Simulation summary

Task: estimate the r2SCAN+rVV10 result for K2La2PaS6 [C2/m].
Answer: mean Bader charge (K) 0.82 e, mean Bader charge (La) 1.92 e, mean Bader charge (Pa) 2.24 e and mean Bader charge (S) -1.29 e

Task: estimate the DFT-r2SCAN result for Be2B24C [C222].
Answer: electron mass (along c) 0.48 m_e, electron mass (along a) 0.84 m_e and electron mass (along b) 1.4 m_e

Q: What does DFT-r2SCAN give for BaAg2IrF8 [P2/m]?
A: The energy above hull is 67 meV/atom, the cohesive energy is 3.96 eV/atom, the density is 6.16 g/cm³ and the formation energy with spin-orbit coupling is -2.155 eV/atom.

Task: estimate the DFT-HSE06 result for Cs3Ag2MnBr9 [P-3m1].
Answer: theoretical band gap 0.00 eV

Task: estimate the r2SCAN+U result for FeSbO4 (ferric antimonate) [Cmmm].
Answer: electrons per atom (filled shells, Fe 3d) 5.6, band centre from the valence band top (filled shells, Fe 3d) -5.63 eV, electrons per atom (filled shells, Sb 5s) 0.7, band centre from the valence band top (filled shells, Sb 5s) -8.45 eV, electrons per atom (filled shells, Sb 5p) 1.0 and band centre from the valence band top (filled shells, Sb 5p) -4.95 eV

Task: estimate the r2SCAN+U result for Bi6Zn3Fe4O24 [P-1].
Answer: volume 13.6 Å³ per atom

Q: What does r2SCAN+rVV10 give for Yb(OH)2Cl [Pnma]?
A: The elastic constant (C44) is 54.4 GPa, the elastic constant (C55) is 21.7 GPa and the elastic constant (C66) is 33.7 GPa.

Q: What does DFT-r2SCAN give for Pd8Sb2S [C2/m]?
A: The electrons per atom (filled shells, S 3p) is 4.4 and the band centre from the Fermi level (filled shells, S 3p) is -5.94 eV.

Task: estimate the DFT-r2SCAN result for PtAg3Au4 [Immm].
Answer: mean Bader basin volume (Pt) 18.1 Å³, mean Bader basin volume (Ag) 15.9 Å³ and mean Bader basin volume (Au) 18.1 Å³

Q: What does DFT-r2SCAN give for Sc5Zn2Bi [I4/mcm]?
A: The quadrupole coupling size (Bi) is 131 MHz and the highest NQR line (Bi) is 21.9 MHz.

Q: What does DFT-HSE06 give for BaBiO3 [R3]?
A: The theoretical band gap is 2.76 eV.

Q: What does DFT-r2SCAN give for CrN (chromium(III) nitride) [I41md]?
A: The shear modulus is 211 GPa, the Young's modulus is 485 GPa, the Poisson ratio is 0.15, the density is 6.64 g/cm³, the hydrostatic bulk modulus is 229 GPa and the universal anisotropy index is 0.28.
When CrN (B1-NaCl, Fm-3m) is measured, the Young's modulus is 400 GPa. When CrN (Fm-3m) is measured, the Poisson's ratio is 0.22 (film). When CrN (Pnma) is measured, the bulk modulus is 262 GPa (powder, 295 K, synchrotron XRD in a diamond-anvil cell). When CrN (cubic, Fm-3m) is measured, the density is 6.14 g/cm³ (theoretical density).